Calculated properties

| Crystal | Symmetry | Method | Volume [Å³/atom] | experiment |
|---|---|---|---|---|
| Y₂STe₂ | Amm2, orthorhombic | PBE | 34.2 | - |
| GaTeCl | Pnnm, orthorhombic | PBE+D3(BJ) | 28.5 | volume = 28.80 Å³/atom (diffraction) |
| CsRb₃K₂Br₆ | Cmmm, orthorhombic | PBE | 36.7 | - |
| NaLi₂S₃ | Amm2, orthorhombic | PET-OMat-S (machine-learned potential) | 19.4 | - |
| RbBiO₂ | C2/c, monoclinic | PBE | 22.9 | - |
| t-Te | - | PBE | 35.0 | volume = 33.94 Å³/atom (diffraction) |
| ordered In₀.₇₅Ga₀.₂₅Sb | P4̄3m, cubic | PET-OMAD-S (machine-learned potential) | 33.0 | - |
| C14 ZrAl₂ | P6₃/mmc, hexagonal | PET-MAD-S 1.6 (machine-learned potential) | 17.4 | - |
| Zn₄S₃O | Pm3̄m, cubic | AM05 | 14.3 | - |
| Ga₂Al₂NAs₃ | Cm, monoclinic | PBE | 19.7 | - |
| B4 MgO | - | PBE | 12.1 | MgO (Fm-3m): volume = 9.34 Å³/atom (296 K, diffraction) |
| ordered In₀.₅Ga₀.₅As₀.₂₅Sb₀.₇₅ | Amm2, orthorhombic | PBE+D3(BJ) | 30.6 | - |
| Au₆AsPS₆ | R3, rhombohedral | PBEsol | 20.5 | - |
| BN | Fmm2, orthorhombic | r²SCAN+rVV10 | 8.9 | BN (F-43m): volume = 5.91 Å³/atom (diffraction) |
| cristobalite-type GeO₂ | P4₁2₁2, tetragonal | MACE-MPA-0+D3(BJ) (machine-learned potential) | 14.9 | GeO2 (P42/mnm): volume = 9.26 Å³/atom (diffraction) |
| LaYScAlO₆ | I4̄, tetragonal | SevenNet-l3i5 (machine-learned potential) | 11.9 | - |
| Pd | Fm3̄m, cubic | MACE-MPA-0 (machine-learned potential) | 15.5 | volume = 14.71 Å³/atom (diffraction) |
| CaLa | Pm-3m | PET-OMAD-S (machine-learned potential) | 37.4 | - |
| ordered Sn₀.₅Ge₀.₅Se₀.₂₅S₀.₅Te₀.₂₅ | Pm, monoclinic | rev-vdW-DF2 | 25.9 | - |
| SiGe | R-3m | SevenNet-0 (machine-learned potential) | 21.8 | - |
| Zn₃SSe₂ | R3, rhombohedral | Stillinger-Weber (force field) | 21.9 | - |
| Sc4AlInN6 | C2/m | PET-OMAD-S+D3(BJ) (machine-learned potential) | 10.7 | - |
| ordered Ba₀.₅Sr₀.₅TiO₃ | Fm3̄m, cubic | LDA | 11.9 | - |
| ScIn₂Al₃N₆ | P3m1, trigonal | PBE | 13.0 | - |